First-principles data

HSE run on (SF3)(BF4) (trifluorosulfonium tetrafluoroborate) (space group R3) finished: computed energy gap = 7.76 eV
rev-vdW-DF2 run on GeSbSe (space group C2/m) finished: V/N = 28.3 Å^3/atom
GGA-PBEsol run on ScTiV2 (space group Fm-3m) finished: V/N = 16.7 Å^3/atom
r²SCAN run on Cs4Sc2S5(1-21) surface (space group P-1) finished: γ_surf = 0.19 J m-2
r2SCAN+rVV10 run on Cs2TlSb7(1-10) surface (space group P-1) finished: γ_surf = 0.13 J m-2
Meep, on r2SCAN+rVV10 run on Ta5Se8 (space group C2/m), gap: HSE06 finished: mask-induced best-focus difference between two pitches = 5.5 nm, dense-line contrast of the mask = 96.4 %
r²SCAN run on wulfenite (lead molybdate), temperature: 300 finished: r2SCAN Boltzmann-transport lattice thermal conductivity κl along the best-conducting direction at 300 K = 1.35 W/mK, κL (avg., isotopically pure, 300 K, r2SCAN-BTE) = 1.31 W/mK, 4ph scattering rate Γ_4ph normalised by the total rate for heat-carrying modes at 300 K (BTE with r2SCAN force constants) = 15.4 %, mean free path above which phonons carry half of the heat at 300 K (Boltzmann transport, r²SCAN) = 3.5 nm, κL along a at 300 K (BTE, r2SCAN) = 1.35 W/mK, κL along b at 300 K (r2SCAN, phonon BTE) = 1.35 W/mK; vs observed: thermal conductivity = 1.5 W/(m K) (295 K, quoted from Pinnow et al.)
phonons alone in r2SCAN, at 300 K run on Ti3Ag3C2 (space group R-3m) finished: r2SCAN electron mean free path at 300 K = 14.5 nm
a learned potential, at 300 K with vibrations, on a structure that the potential relaxed and DFT didn't run on Cs2SrMnF6 (space group Fm-3m) finished: mean atomic volume at T = 300 K from a machine-learned force field with lattice vibrations = 18.56 Å^3/atom
r²SCAN run on Ba3Zn7O10 (space group Cmc21) finished: optical dielectric constant calculated with r2SCAN = 4.21
GGA-PBEsol run on TiWSi4 (space group P4/mmm) finished: net magnetic moment μ = 0.00 μB/atom
phonons at Γ and the response to a field (r2SCAN+rVV10) run on orthorhombic silver indium sulfide, temperature: 600, bands: hse06, carriers: holes, doping: 19 finished: static relative permittivity supplied to AMSET = 9.2, effective polar optical phonon energy ħω_po = 34 meV
r2SCAN+U+rVV10 run on CoBO3 (space group R-3c) finished: V/N = 7.8 Å^3/atom
phonons alone in PBEsol, with the spins held in order, at 300 K run on Fe2Al (space group I4/mmm) finished: phonon contribution to the electrical resistivity at 300 K = 20.02 μΩ-cm, electronic mean free path ℓ (300 K, phonon scattering only) = 5.7 nm
ensemble Monte Carlo (on r2SCAN's valleys corrected by HSE06) run on ordered Mg0.5Zn0.5Te (space group R3m), bands: hse06, direction: fastest, kelvin: 300, field: 100, length: 50 finished: electron vd,max = 1.52 10⁷ cm/s, field required for 90% of maximum electron velocity = 23 kV/cm, average electron velocity over the first 50 nm at 100 kV/cm = 2.69 10⁷ cm/s, electron drift mobility in the field direction from Monte Carlo simulation = 820 cm2/V·s
r²SCAN run on Mg6Zn3Ga (space group P63mc) finished: hyperbolic bandwidth = 0.00 eV, metric chroma (C*) = 1, CIELAB lightness = 91, red–green coordinate a* = 0.00, CIE b* = 0.0, lowest plasma energy Ep over electric-field directions = 4.22 eV